Simulation summary

rhombohedral GaInO$_{3}$ (space group No. 161) was studied in DFT-r2SCAN, where its lattice constant a equals 5.265 Å, its lattice constant c equals 13.82 Å, its density equals 6.982 g/cm³, its mean distance to the nearest neighbour equals 1.980 Å, its shortest distance from In to its first shell of neighbours equals 2.117 Å and its longest distance from In to its first shell of neighbours equals 2.255 Å. orthorhombic ordered NbAs$_{0.25}$P$_{0.75}$ (space group No. 25) was studied in DFT-PBEsol, where its lattice constant a equals 3.338 Å, its lattice constant b equals 3.357 Å, its lattice constant c equals 11.38 Å, its density equals 7.028 g/cm³, its mean distance to the nearest neighbour equals 2.528 Å and its shortest distance from P to its first shell of neighbours equals 2.511 Å. Within DFT-r2SCAN, rhombohedral iron palladium (space group No. 166) (-3% biaxial strain in the (10-10) plane) is found to have a density of states within about 0.2 eV of the Fermi level of 0.851 states/eV per atom, a mean Fermi velocity of 4.003 10⁵ m/s, a spin polarisation near the Fermi level of -70.02 % and a largest spin moment on one atom of 3.160 μB. Experimentally, unstrained FePd (CuAuI type, P4/mmm) has an ordered moment of 2.85 μB (for Fe). tetragonal O$_{6}$PbSrTi$_{2}$ (space group No. 123) (on the lattice of BaSrTi2O6) was studied in DFT-PBE, where its lowest optical phonon at the zone centre (negative if imaginary) equals -201.3 cm⁻¹, its mean electronic relative permittivity equals 7.390 and its long-wavelength refractive index (mean over directions) equals 2.719. Experimentally, Pb0.5Sr0.5TiO3 (alloy) has a refractive index of 2.27 (film, at 532 nm). Within DFT-PBEsol, cubic AgF$_{6}$K$_{2}$W (space group No. 225) is found to have a lattice constant a of 8.859 Å, a density of 4.623 g/cm³ and a mean distance to the nearest neighbour of 2.285 Å. tetragonal ClPSr (space group No. 107) was studied in PET-OMat-S (machine-learned potential), where its energy of formation equals -0.96 eV per atom. rhombohedral tantalum(IV) carbide (space group No. 160) was studied in revPBE (remark: doubtful: it includes the strain energy of another functional's geometry), where its energy of formation equals 0.23 eV per atom. In the lab, TaC (Fm-3m) shows a formation enthalpy of -143.09 kJ/mol (298 K). Within PBE+D3, cubic ordered Ga$_{0.5}$Al$_{0.5}$Sb (space group No. 216) (remark: doubtful: it includes the strain energy of another functional's geometry) is found to have an energy relative to the P-4m2 order of -0.763 meV/atom. trigonal GeSbScSe$_{5}$Sn (space group No. 156) (+1% biaxial strain in the (0001) plane) was studied in rVV10 (remark: doubtful), where its mean electron mass equals 0.54 electron masses. Within MACE-MPA-0 (machine-learned potential), cubic tantalum(IV) oxide (space group No. 205) is found to have a volume of 11.0 Å³ per atom. In the lab, TaO2 (I41/a) shows a volume of 11.31 Å³/atom (diffraction). Within revTPSS, trigonal C$_{2}$NbSi (space group No. 156) is found to have a density of states within about 0.4 eV of the Fermi level of 0.272 states/eV per atom. A 2D sheet of indium oxide chloride (-1.2% biaxial strain in its plane) was studied in optB88-vdW, where its lowest optical phonon at the zone centre (negative if imaginary) equals 64.01 cm⁻¹. hexagonal lithium niobite (space group No. 187) was studied in DFT-PBE (remark: doubtful), where its density of states within about 0.4 eV of the Fermi level equals 0.469 states/eV per atom. Within DFT-PBE, MnZnSe2 (space group P-3m1) is found to have a density of states within about 0.2 eV of the Fermi level of 0.151 states/eV per atom, a mean Fermi velocity of 2.700 10⁵ m/s, a spin polarisation near the Fermi level of 4.03 % and a largest spin moment on one atom of 4.272 μB. Within DFT-r2SCAN, orthorhombic Cu$_{3}$Ni$_{3}$Sb$_{2}$ (space group No. 25) is found to have a density of 9.471 g/cm³, a mean distance to the nearest neighbour of 2.594 Å, a lattice constant a of 4.238 Å, a lattice constant b of 5.406 Å, a lattice constant c of 4.670 Å and a mean distance from the Sb site to its 12 nearest neighbours of 2.677 Å. Within DFT-PBEsol, a 2D sheet of Nb$_{2}$SSe$_{2}$Te (on the lattice of Mo2Se2STe) is found to have a computed band gap of 0.00 eV. Within revPBE, B1 titanium(II) oxide (remark: doubtful: it includes the strain energy of another functional's geometry) is found to have an energy of formation of -2.06 eV per atom. Measurements on it find a formation enthalpy of -519.7 kJ/mol (cubic, 298 K). MgNb2O6 (space group P42/mnm) was studied in SevenNet-0 (machine-learned potential), where its lowest optical phonon at the zone centre (negative if imaginary) equals -119.0 cm⁻¹. Within DFT-PBE, a 2D sheet of divanadium pentoxide (+3% uniaxial strain along a shortest lattice vector, other dimensions held) is found to have an energy relative to the unstrained cell of 6.881 meV/atom and a uniaxial stress, positive in tension of 2.542 N/m. tetragonal F$_{7}$K$_{2}$MnRb (space group No. 127) was studied in PBE+U, where its lattice constant a equals 8.031 Å and its lattice constant c equals 5.774 Å. tetragonal aurous iodide (space group No. 138) (+1.5% biaxial strain in the (001) plane) was studied in PBE0, where its computed smallest direct gap equals 3.186 eV. Ag5As (space group R32) was studied in SevenNet-l3i5 (machine-learned potential), where its bulk modulus equals 90 GPa. monoclinic CoPdTe$_{4}$ (space group No. 10) (-1.6% biaxial strain in the (001) plane) was studied in PET-OMat-S (machine-learned potential), where its energy relative to the unstrained cell equals 2.897 meV/atom and its mean in-plane stress, positive in tension equals -1.223 GPa. Within DFT-PBEsol, rhombohedral Al$_{2}$GaInO$_{6}$ (space group No. 146) (-3.6% biaxial strain in the (0001) plane, other dimensions held) (remark: doubtful) is found to have a hole mass (harmonic mean over directions) of 2.401 m_e. Within DFT (LDA), monoclinic PSe$_{3}$Sn (space group No. 14) is found to have a hole mass (harmonic mean over directions) of 0.396 m_e. hexagonal C$_{2}$SbTa (space group No. 186) was studied in DFT-PBE (remark: doubtful), where its density equals 6.651 g/cm³ and its lattice constant c equals 16.30 Å. Within PET-MAD-S 1.6 (machine-learned potential), orthorhombic AsIn$_{5}$N$_{4}$ (space group No. 44) is found to have an energy of formation of -0.07 eV per atom. Within GFN1-xTB (tight binding), monoclinic ordered Hf$_{0.25}$Ti$_{0.75}$N (space group No. 12) (-1% biaxial strain in the (100) plane) is found to have an energy relative to the unstrained cell of 2.227 meV/atom and a mean in-plane stress, positive in tension of -4.206 GPa. RuIr2NbO8 (space group Cmm2) was studied in DFT-PBE, where its energy of formation equals -1.30 eV per atom. cubic BaO$_{6}$SrZr$_{2}$ (space group No. 225) was studied in DFT-PBE, where its mean electron mass equals 0.50 electron masses. Within DFT-PBE, trigonal HgNPSi (space group No. 156) (+0.75% uniaxial strain along [11-20]) is found to have a lattice constant a of 3.639 Å, a lattice constant c of 6.185 Å, a density of 6.375 g/cm³, a mean distance to the nearest neighbour of 2.003 Å, a shortest distance from N to its first shell of neighbours of 1.678 Å and a longest distance from N to its first shell of neighbours of 1.678 Å. Within DFT-PBEsol, monoclinic I$_{2}$O$_{6}$Zn (space group No. 4) (-1.5% biaxial strain in the (001) plane) is found to have a volume of 14.0 Å³ per atom.